First-principles data

Q: What does r2SCAN give for cubic RuScK2O6 (Fm-3m)?
A: The enthalpy of formation is -1.97 eV atom⁻¹.

Task: estimate the MACE-MPA-0 (machine-learned potential) result for tetragonal CdGeN2 (I-42d).
Answer: G_VRH 63.16 GPa, polycrystalline Young's modulus (Hill) 165.4 GPa, elastic tensor component C11 209.6 GPa, elastic tensor component C12 119.9 GPa, elastic tensor component C13 120.6 GPa and elastic tensor component C33 171.3 GPa

Task: estimate the r2SCAN result for monoclinic TiPbGe2O7 (C2) (at the lattice parameters of CaTiGe2O7).
Answer: hole effective mass m_h* harmonically averaged over directions 1.690 m_0

Task: estimate the PBEsol result for trigonal Fr3HF2 (P-3m1).
Answer: elastic tensor component C13 13.74 GPa, elastic tensor component C33 27.32 GPa, elastic tensor component C44 12.11 GPa, Poisson's ratio (Voigt–Reuss–Hill average) 0.285, polycrystalline longitudinal sound velocity 2.134 km/s and transverse elastic wave velocity in the polycrystal 1.170 km/s

Q: What does PET-MAD-S 1.6 (machine-learned potential) give for In4C3 (R-3m)?
A: The volume per atom is 17.0 Å^3/atom.

Task: estimate the LDA result for rhombohedral CIN (R3m) (under 1 GPa pressure).
Answer: hole effective mass m_h* harmonically averaged over directions 1.866 m_0

Task: estimate the r2SCAN result for tetragonal FeCuSr2O3Se (P4/nmm).
Answer: density of states within about 0.4 eV of the Fermi energy 0.155 states/eV per atom, spin polarization near E_F -32.00 % and maximum site-projected spin moment 3.973 Bohr magnetons
Measurements on FeCuSr2O3Se (P4/nmm) find an ordered moment of 4.07 μB (for Fe, 1.5 K, neutron powder diffraction).

Q: What does r2SCAN give for InGaAlN3 (P3m1)?
A: The calculated band gap is 1.19 eV.

Q: What does PBEsol give for hexagonal InAuNb (P63/mmc) (remark: without LO-TO splitting)?
A: The highest phonon wavenumber at q = 0 (without LO–TO splitting) is 193 cm^-1.

Task: estimate the HISS result for rhombohedral WSSe (R3m).
Answer: calculated minimum vertical band gap 2.127 eV
In the lab, WSSe (alloy, P63/mmc) shows an optical gap of 1.77 eV (1 layer, micro-photoluminescence peak).

Q: What does PBEsol give for tetragonal Ga3Co4Mn (P4/mmm) (remark: doubtful)?
A: The total magnetic moment per atom is 0.57 μ_B/atom.

Task: estimate the r2SCAN result for orthorhombic ZnHgCd2Se4 (Ima2).
Answer: conduction-band effective mass 0.06 m_0

Q: What does PBEsol give for cubic NiV3N (Pm-3m) (at the lattice parameters of V3PtN)?
A: The mean NN distance is 2.105 Å and the mean bond length between the Ni site and its 12 nearest neighbours is 2.749 Å.

Q: What does r2SCAN give for tetragonal CoRh2ScB (P4/mmm)?
A: The enthalpy of formation is -0.65 eV atom⁻¹.

Task: estimate the PET-MAD-S 1.6 (machine-learned potential) result for rhombohedral Hg2Cd2KP3 (R-3m).
Answer: compression modulus 44 GPa

Q: What does LDA give for orthorhombic MoTi2Ge6 (C222) ((001)-plane biaxial strain: +0.5%)?
A: The volume per atom is 15.0 Å^3/atom.

Q: What does LDA give for rock-salt GaTe (Fm-3m)?
A: The volume per atom is 24.1 Å^3/atom.
As measured, GaTe (C2/m) has a volume of 29.94 Å³/atom (diffraction).

Task: estimate the r2SCAN+D3(BJ) result for C26H8F4N4S2 (P21/c) (at 1.5 GPa) (remark: doubtful).
Answer: conduction-band effective mass 1.50 m_0

Q: What does HSE06 give for tetragonal Zn3FeLu4 (P4/mmm)?
A: The enthalpy of formation is -0.15 eV atom⁻¹.

Q: What does rVV10 give for cubic CTe2 (Pa-3)?
A: The compression modulus is 11 GPa.

Q: What does HSE06 give for hexagonal GaB2As3 (P63mc)?
A: The calculated minimum vertical band gap is 0.929 eV.

Q: What does r2SCAN give for rhombohedral La3YO6 (R-3)?
A: The crystallographic density D_x is 5.665 g/cm³, the mean NN distance is 2.318 Å, the a is 6.092 Å, the c is 16.46 Å and the mean bond length between the La site and its 6 nearest neighbours is 2.457 Å.

Task: estimate the r2SCAN result for rhombohedral InPd4Mn2P (R-3m).
Answer: volume per atom 15.3 Å^3/atom

Task: estimate the PBEsol result for Y2In4O9 (Cm) (+1% biaxial strain in the (001) plane).
Answer: energy relative to the unstrained structure 1.987 meV per atom and average in-plane stress (σ_xx + σ_yy)/2 (tensile > 0) 2.726 GPa

Q: What does r2SCAN give for orthorhombic RuPt5 (Cmmm)?
A: The volume per atom is 15.0 Å^3/atom.

Q: What does r2SCAN give for rhombohedral WTa3B3 (R3m) (under 6 GPa pressure)?
A: The volume per atom is 12.6 Å^3/atom.

Task: estimate the SevenNet-l3i5 (machine-learned potential) result for Ti2TaNbNi2Ge10 (I4/mmm).
Answer: elastic tensor component C11 181.7 GPa, elastic tensor component C12 119.1 GPa, elastic tensor component C13 81.12 GPa, elastic tensor component C33 121.9 GPa and elastic tensor component C44 -14.45 GPa

Q: What does PBEsol give for monoclinic BiCdPb3 (P21/m) (at the lattice parameters of In3CdBi)?
A: The compression modulus is 76 GPa.

Task: estimate the PBEsol result for tetragonal RuScNa2O6 (P4/mmm) (P4/mmm ordering, 67% unlike pairs).
Answer: total magnetic moment per atom 0.06 μ_B/atom

Q: What does r2SCAN+D3(BJ) give for COS (R3m) (at 2 GPa)?
A: The calculated band gap is 4.73 eV.

Task: estimate the PET-OMat-S (machine-learned potential) result for cubic AlCuAgHf (F-43m).
Answer: G_VRH 27.47 GPa, polycrystalline Young's modulus (Hill) 76.82 GPa, elastic tensor component C11 142.5 GPa, elastic tensor component C12 117.1 GPa, elastic tensor component C44 45.81 GPa and Poisson's ratio (Voigt–Reuss–Hill average) 0.398

Task: estimate the r2SCAN result for tetragonal GeSi7 (P-4m2).
Answer: Debye temperature from elastic constants 599.1 K